{"compound": "orthorhombic HfSi2O6", "space_group": "C222, no. 21", "system": "at 10 GPa", "method": "HSE06@PBE", "theoretical lowest direct bandgap [eV]": 6.867}
{"compound": "trigonal SrPbZn2O2S2", "space_group": "P3m1, no. 156", "method": "vdW-DF-cx", "conduction-band effective mass [m₀]": 0.28}
{"compound": "monoclinic W4Se5S3", "space_group": "Cm, no. 8", "method": "r2SCAN+D3(BJ)", "E_form [eV atom⁻¹]": -0.75}
{"compound": "cubic MoMnAs", "space_group": "P-43m, no. 215", "system": "uniaxial strain ∥ [110]: +1.5%", "method": "AM05", "N(E) within ~0.4 eV of EF [states/eV per atom]": 0.482}
{"compound": "trigonal MgMnBr6", "space_group": "P312, no. 149", "method": "HSE", "direction-averaged hole mass mh (harmonic mean) [m₀]": 0.889, "largest atomic spin magnetic moment [μ_B]": 3.552}
{"compound": "tetragonal ZnHg4Se2Te3", "space_group": "I-4m2, no. 119", "method": "LDA", "lowest q = 0 optical phonon frequency ν_opt (minus sign if imaginary) [cm-1]": 22.95}
{"compound": "rhombohedral Ca4MgIn3", "space_group": "R-3m, no. 166", "method": "PET-OMat-S (machine-learned potential)", "elastic stiffness constant C44 [GPa]": 15.77, "ν_VRH": 0.258, "longitudinal wave velocity of the polycrystalline aggregate [km s⁻¹]": 3.856, "shear sound speed (polycrystalline) [km s⁻¹]": 2.201, "Debye temperature ΘD from the average sound velocity [K]": 236.8}
{"compound": "orthorhombic Hg3CdS2Se2", "space_group": "Cmm2, no. 35", "system": "in the unit cell of Hg3ZnS2Se2", "method": "HSE", "theoretical lowest direct bandgap [eV]": 0.583, "median optical transition energy [eV]": 4.413}
{"compound": "rhombohedral Sn2As2Se", "space_group": "R-3m, no. 166", "method": "MGGAC", "N(E) within ~0.2 eV of EF [states/eV per atom]": 0.499}
{"compound": "monoclinic CdHg3Mg4S2Se6", "space_group": "Cm, no. 8", "system": "uniaxial strain ∥ [010]: -1%", "method": "GW (G0W0@r2SCAN)", "theoretical lowest direct bandgap [eV]": 1.126}
{"compound": "C5H14ClN3", "space_group": "P21/c", "system": "at 8 GPa", "lab value": "C5H14ClN3 (P21/c): a = 6.969 Å (120 K, X-ray diffraction, on the paper's own axes)", "method": "HSE06+D3", "cell length a [Å]": 6.475, "unit cell dimension b [Å]": 11.28, "lattice parameter c [Å]": 9.352, "theoretical density [g/cm³]": 1.668, "mean nearest-neighbor separation [Å]": 1.148, "shortest Cl nearest-neighbour distance [Å]": 2.028}
{"compound": "CaSc2FeO6", "space_group": "R-3", "method": "LAK", "largest atomic spin magnetic moment [μ_B]": 1.918}
{"compound": "Ba3GeAlSn2", "space_group": "Imm2", "system": "-3% uniaxial strain along [100]", "method": "r²SCAN", "theoretical bandgap [eV]": 0.00}
{"compound": "monoclinic CsUO3Br", "space_group": "P21/m, no. 11", "method": "HSE", "theoretical bandgap [eV]": 3.63}
{"compound": "rhombohedral Mg2Mn2S3Se", "space_group": "R3m, no. 160", "method": "rSCAN", "remark": "not the ground state", "largest atomic spin magnetic moment [μ_B]": 4.441}
{"compound": "monoclinic LaHf5N4", "space_group": "C2/m, no. 12", "method": "r²SCAN", "V/N [Å³ per atom]": 15.2}
{"compound": "rhombohedral Pb2Mg2S3Se", "space_group": "R3m, no. 160", "method": "HSE", "theoretical lowest direct bandgap [eV]": 1.836}
{"compound": "N2S3O2", "space_group": "C2/c", "lab value": "a = 16.329, b = 4.518 Å (X-ray structure determination, on the paper's own axes)", "method": "rev-vdW-DF2", "cell length a [Å]": 16.22, "unit cell dimension b [Å]": 4.465, "lattice parameter c [Å]": 6.569, "theoretical density [g/cm³]": 2.203, "mean nearest-neighbor separation [Å]": 1.524, "β angle of the conventional unit cell [degrees]": 98.31}
{"compound": "HfNi2Zn", "space_group": "P4/mmm", "method": "r²SCAN", "N(E) within ~0.2 eV of EF [states/eV per atom]": 0.593, "average vF [10⁵ m/s]": 4.384, "Voigt–Reuss–Hill shear modulus [GPa]": 55.20, "E_Hill [GPa]": 148.3, "elastic stiffness constant C11 [GPa]": 199.5, "elastic stiffness constant C12 [GPa]": 133.8}
{"compound": "Cu8Al", "space_group": "C2/m", "method": "GGA-PBEsol", "V/N [Å³ per atom]": 11.7}
{"compound": "hexagonal HfCoSn", "space_group": "P-62m, no. 189", "method": "GGA-PBEsol", "V/N [Å³ per atom]": 16.7}
{"compound": "tetragonal CsNa2NbO4", "space_group": "I-42m, no. 121", "method": "GGA-PBEsol", "E_form [eV atom⁻¹]": -2.25}
{"compound": "hexagonal ScNi3Ga2", "space_group": "P63/mmc, no. 194", "method": "LDA", "N(E) within ~0.4 eV of EF [states/eV per atom]": 0.512}
{"compound": "monoclinic C2H6Cd", "space_group": "P21/c, no. 14", "method": "vdW-DF", "conduction-band effective mass [m₀]": 0.95}
{"compound": "orthorhombic RhSn2", "space_group": "Pnma, no. 62", "method": "MACE-MPA-0 (machine-learned potential)", "E_form [eV atom⁻¹]": -0.31}
{"compound": "VFe5S8", "space_group": "Pm", "method": "r²SCAN", "cell length a [Å]": 8.715, "unit cell dimension b [Å]": 3.218, "lattice parameter c [Å]": 8.797, "theoretical density [g/cm³]": 4.488, "mean nearest-neighbor separation [Å]": 2.198, "β angle of the conventional unit cell [degrees]": 118.4}
{"compound": "tetragonal Eu3MgPt4", "space_group": "P4/mmm, no. 123", "method": "PET-OMat-S (machine-learned potential)", "K0 [GPa]": 80}
{"compound": "KVTe2O8", "space_group": "C2/m", "method": "SevenNet-l3i5 (machine-learned potential)", "remark": "without LO-TO splitting", "ω_max(Γ) [cm-1]": 820}
{"compound": "rhombohedral Y4Pd2ZnGa", "space_group": "R-3m, no. 166", "method": "PET-OMat-S (machine-learned potential)", "V/N [Å³ per atom]": 22.4}
{"compound": "Ir8Co", "space_group": "I4/mmm", "method": "LDA", "N(E) within ~0.2 eV of EF [states/eV per atom]": 1.016}
{"compound": "monoclinic C8H18As2O4", "space_group": "C2/m, no. 12", "system": "at 1 GPa", "method": "HSE06+D3", "V/N [Å³ per atom]": 9.9}
{"compound": "orthorhombic Hf2MgC", "space_group": "Cmcm, no. 63", "method": "PET-OMAD-S (machine-learned potential)", "remark": "without LO-TO splitting", "ω_max(Γ) [cm-1]": 608}